| Compound | Space group | Case | Method | Remark | Computed bandgap [eV] | measured |
|---|---|---|---|---|---|---|
| antimony triselenide | Pnma | (100) plane strained biaxially by +2% | PBE+D3(BJ) | - | 0.83 | unstrained Sb2Se3 (Pnma): band gap 1.15 eV |
| V3Al2N | P4_132 | (001) plane strained biaxially by +1% | DFT (PBEsol) | - | 0.00 | - |
| ordered Cd0.8Hg0.2Te | P3m1 | - | HSE06@PBE | - | 0.89 | Cd0.8Hg0.2Te (alloy, F-43m): band gap 1.05 eV (300 K, optical transmission) |
| AuBiSe4 | P2/m | - | r2SCAN+rVV10 | - | 0.00 | - |
| silicon dioxide | C2/c | uniaxial ε_[100] = -2.25%, ε_⊥ = 0 | HSE06@PBE | - | 7.74 | unstrained SiO2 (phase not stated): band gap 9.0 eV (indirect) |
| CuInSn2O6 | Amm2 | - | HSE03 | - | 0.00 | - |
| zinc(II) oxide | P6_3mc | - | WC | - | 0.57 | ZnO (phase not stated): band gap 3.35 eV (bulk literature value) |
| delafossite copper indium oxide | - | (0001) plane strained biaxially by +2.25% | DFT (PBE) | - | 0.22 | - |
| hafnium orthosilicate | Cmmm | (001) plane strained biaxially by -3% | GW (G0W0@PBE) | - | 4.01 | unstrained HfSiO4 (amorphous): band gap 6.0 eV |
| Sr2ZrSnO6 | I4/m | - | HSE06@PBE | - | 6.04 | - |
| CoTiF6 | Fm-3m | - | HSE06 hybrid DFT | not the ground state; doubtful: the cell's symmetry or starting geometry may have kept it from a lower structure | 0.00 | - |
| ordered Sn0.5Ge0.5Se0.5Te0.5 | - | atomically thin sheet, uniaxial strain ε_yy = -0.8%, y in-plane and ⊥ shortest lattice vector | HSE06@PBE | doubtful: the step to a band edge, which was taken from another method's bands, may not hold here | 0.92 | - |
| AlPSe4 | I222 | cell parameters taken from AlPS4 | PBE+D3(BJ) | - | 0.66 | - |
| ordered In0.75Ga0.25Se | I422 | cell parameters taken from In3GaTe4 | DFT (PBE) | - | 0.31 | - |
| Zn2SnGeN4 | Pc | +1.5% uniaxial strain along [001] | HSE06@PBE | - | 1.86 | - |
| Ta2NbC3 | C2/m | uniaxial ε_[001] = +2.4%, ε_⊥ = 0 | DFT (PBE) | - | 0.00 | - |
| zinc(II) selenide | P6_222 | - | r2SCAN+D4 | - | 1.30 | ZnSe (zincblende, F-43m): band gap 2.7 eV (298 K) |
| SbGa2AlN4 | P-42m | - | DFT (PBEsol) | - | 0.00 | - |
| L12 TiCo3 | Pm-3m | (110) plane strained biaxially by -1% | DFT (PBE) | - | 0.00 | - |
| GaSe | - | sheet | DFT (PBEsol) | - | 2.09 | - |
| ordered Sn0.5GeSi1.5N4 | Pm | - | DFT-LDA | - | 2.55 | - |
| ordered NiGe0.125Si0.875 | Pm | (100) plane strained biaxially by -3% | DFT-LDA | - | 0.00 | - |
| WSSe | Pm | -3.6% biaxial strain in the (001) plane, other dimensions held | HSE06@PBE | - | 1.31 | WSSe (P3m1): optical gap 1.89 eV (film, 1 layer, 4 K, reflectance contrast and photoluminescence) |
| titania | P4_2/nmc | under 8 GPa | HSE06 hybrid DFT | - | 3.96 | TiO2 (TiO2(B)): band gap 3.0 eV (n-type) |
| HfMoV2O8 | P2 | - | DFT (PBEsol) | - | 0.00 | - |
| Sn3C2Ge | Cmc21 | - | DFT (PBEsol) | - | 0.00 | - |
| ordered W0.375Mo0.625N | Cm | (001) plane strained biaxially by +2% | DFT (PBE) | - | 0.00 | - |
| zinc sulphide | P6_3mc | cell parameters taken from ZnSe | PBE+D3(BJ) | - | 1.53 | unstrained ZnS (2H, P63mc): band gap 3.91 eV (2 K, gap at Gamma) |
| molybdenum ditelluride | - | atomically thin sheet | HSEsol | - | 1.72 | - |
| BaCu2O2 | I4_1/amd | (100) plane strained biaxially by -3% | r2SCAN meta-GGA | - | 1.42 | - |
| Ta3Mo3N4 | P4mm | - | DFT (PBEsol) | - | 0.00 | - |
| LaScAl2O6 | Imm2 | - | WC | - | 3.66 | - |